Calculated properties

[PBEsol] Rb2WCl6 (space group Fm-3m), on the lattice of Rb2WBr6: density of states within about 0.2 eV of the Fermi level = 1.367 states/eV per atom, shear modulus (Hill average) = 3.25 GPa, Young's modulus (Hill average) = 7.44 GPa, elastic constant C11 = 7.96 GPa, elastic constant C12 = 1.25 GPa, elastic constant C44 = 3.18 GPa
[PBE+D3(BJ)] Cu2Cd5 (space group P6_3/mmc, No. 194), -0.75% uniaxial strain along [0001]: calculated band gap = 0.0 eV
[LDA] L12 Mg3In (space group Pm-3m, No. 221): density of states within about 0.2 eV of the Fermi level = 0.402 states/eV per atom, mean Fermi velocity = 10.51 10⁵ m/s
[HSE06] Ta3NbO10 (space group Amm2), +0.5% uniaxial strain along [100]: calculated band gap = 4.2 eV
[PBE+D3(BJ)] ordered GaTe0.25Se0.5S0.25 (space group P3m1, No. 156): hole mass (harmonic mean over directions) = 0.244 m_e, shear modulus (Hill average) = 19.13 GPa, Young's modulus (Hill average) = 47.67 GPa, elastic constant C11 = 88.81 GPa, elastic constant C12 = 22.40 GPa
[revPBE] ordered Cd0.5Zn0.5Te (space group P3m1, No. 156): hole mass (harmonic mean over directions) = 0.197 m_e
[PBE] SnGe2Se3 (space group C2/m) (remark: doubtful: the gap is so narrow that the bands may be crossed or inverted): calculated smallest direct gap = 0.017 eV
[LAK] Mn2NiAuSb2 (space group R3m): density of states within about 0.2 eV of the Fermi level = 0.192 states/eV per atom, spin polarisation near the Fermi level = 76.52 %, largest spin moment on one atom = 4.240 μB
[MACE-MPA-0+D3(BJ) (machine-learned potential)] Cd2SnZnO4 (space group Pm), +1.2% biaxial strain in the (001) plane: energy relative to the unstrained cell = 1.503 meV/atom, mean in-plane stress, positive in tension = 1.329 GPa
[PBE] Nb2SiC (space group P4/mmm): density = 6.608 g/cm³, mean distance to the nearest neighbour = 2.419 Å, lattice constant a = 3.422 Å, lattice constant c = 4.849 Å, mean distance from the Nb site to its 6 nearest neighbours = 2.421 Å
[HSEsol] Na3GdBr6 (space group R3), -0.75% uniaxial strain along [0001]: calculated band gap = 5.4 eV
[LDA] MnPtPdNi (space group Pmmm, No. 47), +3.6% shear strain between [001] and [100]: magnetic moment = 1.0 μB per atom
[PBE+D3(BJ)] ordered InP0.25As0.75 (space group P-4m2, No. 115): formation energy = -0.2 eV per atom
[Stillinger-Weber (force field)] ordered HgS0.5Te0.5 (space group P-4m2, No. 115): lowest optical phonon at the zone centre (negative if imaginary) = 63.89 cm⁻¹
[LDA] sodium bismuthate (space group R3c, No. 161), started as R3c: electron effective mass = 0.52 electron masses
[PET-OMAD-S (machine-learned potential)] Ta3CB2 (space group Amm2): volume = 12 Å³ per atom
[LDA] Mn3FeNi12 (space group P4/mmm): volume = 10 Å³ per atom
[r2SCAN] ordered CuIn0.5Al0.5O2 (space group P-3m1, No. 164): formation energy = -1.7 eV per atom
[SevenNet-l3i5 (machine-learned potential)] Nb3TiSe8 (space group C2/m, No. 12): bulk modulus = 65 GPa
[HSE06@PBE] Ge2SiN4 (space group Pm): calculated band gap = 4.4 eV
[PET-OMat-S (machine-learned potential)] MnFe2Si (space group Fm-3m), +2% uniaxial strain along [111]: energy relative to the unstrained cell = 5.126 meV/atom, uniaxial stress, positive in tension = 7.505 GPa
[PBE] wurtzite aluminum nitride, on the lattice of GaN (remark: without LO-TO splitting): highest zone-center phonon = 632 cm⁻¹; vs experimental value: AlN (F-43m): highest zone-centre phonon 646 cm⁻¹ (film, infrared spectroscopic ellipsometry)
[PBEsol] In5GaPAs5 (space group P3m1), -1.5% biaxial strain in the (0001) plane: lattice constant a = 4.169 Å, lattice constant c = 20.96 Å, density = 5.523 g/cm³, mean distance to the nearest neighbour = 2.552 Å, shortest distance from P to its first shell of neighbours = 2.540 Å, longest distance from P to its first shell of neighbours = 2.552 Å
[PET-OMat-S (machine-learned potential)] VRh2Sn (space group I4/mmm, No. 139), +1% biaxial strain in the (001) plane, other dimensions held: energy relative to the unstrained cell = 3.860 meV/atom, mean in-plane stress, positive in tension = 3.887 GPa
[PET-OMAD-S (machine-learned potential)] K2TiWO6 (space group R3m, No. 160): volume = 12 Å³ per atom
[PBE] rhombohedral NiF3 (space group R-3c): magnetic moment = 0.2 μB per atom
[optB88-vdW] B2 nickel monoaluminide (space group Pm-3m, No. 221): bulk modulus = 156 GPa; vs experimental value: bulk modulus 158 GPa
[r2SCAN] TiPtTe4 (space group P2/m, No. 10): density of states within about 0.2 eV of the Fermi level = 0.449 states/eV per atom, spin polarisation near the Fermi level = 39.79 %, largest spin moment on one atom = 0.252 μB
[LDA] YGa3N4 (space group Pm-3m, No. 221), on the lattice of YSc3N4: mean distance to the nearest neighbour = 2.271 Å, mean distance from the Ga site to its 6 nearest neighbours = 2.271 Å
[HSE06@PBE] LiMgF3 (space group Pm-3m): calculated smallest direct gap = 5.925 eV
[PBEsol] gold (space group Fm-3m, No. 225): density of states within about 0.2 eV of the Fermi level = 0.285 states/eV per atom, mean Fermi velocity = 13.38 10⁵ m/s, shear modulus (Hill average) = 25.76 GPa, Young's modulus (Hill average) = 73.63 GPa, elastic constant C11 = 192.9 GPa, elastic constant C12 = 164.3 GPa; vs experimental value: shear modulus 27 GPa (approximate value), Young's modulus 78 GPa (fcc), C11 192.3 GPa (single crystal, 300 K, adiabatic), C12 161 GPa
[SevenNet-0 (machine-learned potential)] ordered CdS0.5Te0.25Se0.25 (space group Amm2, No. 38): formation energy = -0.6 eV per atom